Computed values

PdNi2 (No. 15) by DFT-PBEsol → a-axis lattice constant 4.448 Å, unit-cell edge length b 7.667 Å, c 4.454 Å, density 10.41 g/cc, mean nearest-neighbour distance 2.510 Å, interaxial angle β in the conventional cell 109.9 degrees
CoNiCuAl3 (No. 63), under 3 GPa pressure by DFT-r2SCAN → a-axis lattice constant 4.109 Å, unit-cell edge length b 8.401 Å, c 8.311 Å, density 6.068 g/cc, mean nearest-neighbour distance 2.421 Å, shortest bond length from Co to its first coordination sphere 2.400 Å
4H-ZnS by DFT-PBE → a-axis lattice constant 3.850 Å, c 12.60 Å, density 4.001 g/cc, mean nearest-neighbour distance 2.359 Å [measured: a = 3.82, c = 12.48 Å (4H); ZnS (phase not stated): density 4.05 g/cm³]
AgCd2FeO4 (No. 10) by DFT-PBEsol → a-axis lattice constant 5.650 Å, unit-cell edge length b 3.115 Å, c 5.802 Å, density 7.576 g/cc, mean nearest-neighbour distance 2.106 Å, interaxial angle β in the conventional cell 103.7 degrees
GeSe, 2D form by DFT-PBE → a-axis lattice constant 3.979 Å, unit-cell edge length b 4.248 Å, mean nearest-neighbour distance 2.539 Å, vertical distance between the top and bottom atoms 2.614 Å
Mo4SSe7 (Pm), -1.5% biaxial strain in the (001) plane by rev-vdW-DF2 → a-axis lattice constant 5.603 Å, unit-cell edge length b 3.236 Å, c 13.05 Å, density 6.798 g/cc, mean nearest-neighbour distance 2.497 Å, shortest bond length from Se to its first coordination sphere 2.525 Å
Rb2NiTe2 (No. 71) by DFT-PBE → a-axis lattice constant 3.910 Å, unit-cell edge length b 8.181 Å, c 10.91 Å, density 4.613 g/cc, mean nearest-neighbour distance 3.014 Å, shortest bond length from Rb to its first coordination sphere 3.691 Å
WMoTe4 (No. 187), biaxially strained by -1.5% in the (0001) plane by rev-vdW-DF2 → a-axis lattice constant 3.496 Å, c 14.21 Å, density 8.720 g/cc, mean nearest-neighbour distance 2.732 Å, shortest bond length from Mo to its first coordination sphere 2.729 Å, maximum first-shell bond length around molybdenum 2.729 Å
LuCeSn6 (No. 123) by DFT-PBE → a-axis lattice constant 4.717 Å, c 9.390 Å, density 8.165 g/cc, mean nearest-neighbour distance 3.304 Å
SrZrTe6, 2D form by DFT-PBEsol → a-axis lattice constant 4.295 Å, mean nearest-neighbour distance 3.064 Å, vertical distance between the top and bottom atoms 9.159 Å, shortest bond length from Zr to its first coordination sphere 2.945 Å, maximum first-shell bond length around zirconium 3.178 Å
Rb2Ni3PbF12 (No. 166) by PBE+U → a-axis lattice constant 7.405 Å, c 19.15 Å
La2BiSb3 (No. 39), biaxially strained by -2% in the (001) plane by DFT-PBEsol → a-axis lattice constant 17.62 Å, unit-cell edge length b 6.255 Å, c 6.336 Å, density 8.106 g/cc, mean nearest-neighbour distance 3.092 Å, shortest bond length from La to its first coordination sphere 3.207 Å
Mo6CoIr (No. 200), biaxially strained by +1.5% in the (111) plane by DFT-PBE → a-axis lattice constant 4.968 Å, density 11.21 g/cc, mean nearest-neighbour distance 2.525 Å, shortest bond length from Ir to its first coordination sphere 2.769 Å, maximum first-shell bond length around iridium 2.802 Å, lattice strain Δd/d_0 of the (111) planes -1.596 %
ScZrVMn (Pmmm) by DFT-PBEsol (remark: not the ground state) → a-axis lattice constant 3.283 Å, unit-cell edge length b 4.466 Å, c 4.607 Å, density 5.949 g/cc, mean nearest-neighbour distance 2.772 Å, shortest bond length from Mn to its first coordination sphere 2.772 Å
Mn3Fe9Co4 (No. 47), [001] axis strained uniaxially by +1.5% by DFT-PBE → a-axis lattice constant 5.635 Å, unit-cell edge length b 5.639 Å, c 5.764 Å, density 8.188 g/cc, mean nearest-neighbour distance 2.457 Å, shortest bond length from Co to its first coordination sphere 2.458 Å
HfZr2SiO8 (I-4) by DFT-PBE → a-axis lattice constant 4.983 Å, c 10.52 Å, density 6.574 g/cc, mean nearest-neighbour distance 1.894 Å, shortest bond length from Si to its first coordination sphere 1.678 Å, maximum first-shell bond length around silicon 1.678 Å
Pb2SnHfO6 (No. 123) by DFT-PBE → a-axis lattice constant 5.837 Å, c 4.159 Å, density 9.465 g/cc, mean nearest-neighbour distance 2.237 Å, shortest interatomic distance involving Pb 2.918 Å
CrSb2 (No. 34), [010] axis strained uniaxially by -2.4% by DFT-PBEsol → a-axis lattice constant 6.008 Å, unit-cell edge length b 6.638 Å, c 3.258 Å, density 7.553 g/cc, mean nearest-neighbour distance 2.645 Å, shortest bond length from Cr to its first coordination sphere 2.645 Å [measured: unstrained CrSb2 (loellingite, Pnnm): density 7.24 g/cm³]
Ho2MnSe4 (No. 122) by DFT-PBE → a-axis lattice constant 9.573 Å, c 8.404 Å
Co3Ge2 (P-6m2), +1.5% uniaxial strain along [0001] by DFT-PBEsol → a-axis lattice constant 3.870 Å, c 4.875 Å, density 8.456 g/cc, mean nearest-neighbour distance 2.325 Å, shortest bond length from Co to its first coordination sphere 2.235 Å, maximum first-shell bond length around cobalt 2.564 Å
Heusler MnNi2Ge (No. 225), under 2.5 GPa pressure by DFT-PBE → a-axis lattice constant 5.778 Å, density 8.434 g/cc, mean nearest-neighbour distance 2.502 Å, shortest bond length from Ge to its first coordination sphere 2.502 Å, maximum first-shell bond length around germanium 2.502 Å, dilatation ΔV/V -1.499 % [measured: MnNi2Ge (L2_1 Heusler, cubic, Fm-3m) at ambient pressure: a = 5.822 Å (300 K, x-ray diffraction)]
SrPbSn2O6 (No. 121), [001] axis strained uniaxially by -2% by DFT-PBE → a-axis lattice constant 5.793 Å, c 8.211 Å, density 7.571 g/cc, mean nearest-neighbour distance 2.181 Å, shortest bond length from O to its first coordination sphere 2.053 Å, maximum first-shell bond length around oxygen 2.092 Å
GeSi4 (No. 160), [11-20] axis strained uniaxially by -0.75% by DFT-PBEsol → a-axis lattice constant 3.871 Å, c 47.46 Å, density 3.006 g/cc, mean nearest-neighbour distance 2.360 Å, shortest bond length from Si to its first coordination sphere 2.348 Å, maximum first-shell bond length around silicon 2.401 Å
HfTi3O8 (No. 10), biaxially strained by -0.5% in the (001) plane by DFT-PBEsol → a-axis lattice constant 4.616 Å, unit-cell edge length b 3.004 Å, c 9.345 Å, density 5.768 g/cc, mean nearest-neighbour distance 1.967 Å, shortest bond length from Hf to its first coordination sphere 2.034 Å
SnSi3C4 (No. 215) by DFT-PBEsol → a-axis lattice constant 4.523 Å, density 4.505 g/cc, mean nearest-neighbour distance 1.939 Å, shortest bond length from Si to its first coordination sphere 1.915 Å, maximum first-shell bond length around silicon 1.915 Å
WMo3Se4Te4 (No. 6), biaxially strained by +1.5% in the (001) plane by rev-vdW-DF2 → a-axis lattice constant 6.005 Å, unit-cell edge length b 3.471 Å, c 13.53 Å, density 7.642 g/cc, mean nearest-neighbour distance 2.615 Å, shortest bond length from W to its first coordination sphere 2.556 Å
NaCuHfSe3 (Pnma), +2.4% uniaxial strain along [001] by DFT-PBEsol → a-axis lattice constant 13.34 Å, unit-cell edge length b 3.780 Å, c 10.40 Å, density 6.362 g/cc, mean nearest-neighbour distance 2.595 Å, shortest bond length from Se to its first coordination sphere 2.425 Å [measured: NaCuHfSe3 (Pnma): a = 13.46, b = 3.828, c = 10.247 Å (diffraction, on the paper's own axes)]
ZrMoN2 (No. 187), under 7.5 GPa pressure by DFT-PBEsol → a-axis lattice constant 2.957 Å, c 5.531 Å, density 8.534 g/cc, mean nearest-neighbour distance 2.163 Å
Hf2InC MAX phase (P63/mmc), -1.2% uniaxial strain along [1-100] by DFT-PBE → a-axis lattice constant 3.299 Å, c 14.93 Å, density 11.34 g/cc, mean nearest-neighbour distance 2.483 Å, shortest bond length from Hf to its first coordination sphere 2.260 Å, maximum first-shell bond length around hafnium 2.275 Å [measured: unstrained Hf2InC (MAX phase, P63/mmc): a = 3.3, c = 14.73 Å; unstrained Hf2InC (P63/mmc): density 11.57 g/cm³ (theoretical density from lattice parameters)]
Ti8C5 (R-3m), -0.75% uniaxial strain along [0001] by DFT-PBE → a-axis lattice constant 6.143 Å, c 14.76 Å, density 4.574 g/cc, mean nearest-neighbour distance 2.114 Å, shortest bond length from Ti to its first coordination sphere 2.103 Å, maximum first-shell bond length around titanium 2.165 Å [measured: unstrained Ti8C5 (trigonal ordered, R-3m): a = 6.115, c = 14.9 Å]
Hf2ZrO6 (No. 71), under 9 GPa pressure by DFT-r2SCAN → a-axis lattice constant 3.536 Å, unit-cell edge length b 5.001 Å, c 10.61 Å, density 9.634 g/cc, mean nearest-neighbour distance 2.159 Å, shortest bond length from O to its first coordination sphere 2.156 Å
LiNbO3-type ZnSnO3 by DFT-PBEsol → a-axis lattice constant 5.286 Å, c 14.03 Å, density 6.812 g/cc, mean nearest-neighbour distance 2.010 Å, shortest bond length from Sn to its first coordination sphere 2.051 Å, maximum first-shell bond length around tin 2.113 Å [measured: a = 5.262, c = 14.003 Å (powder)]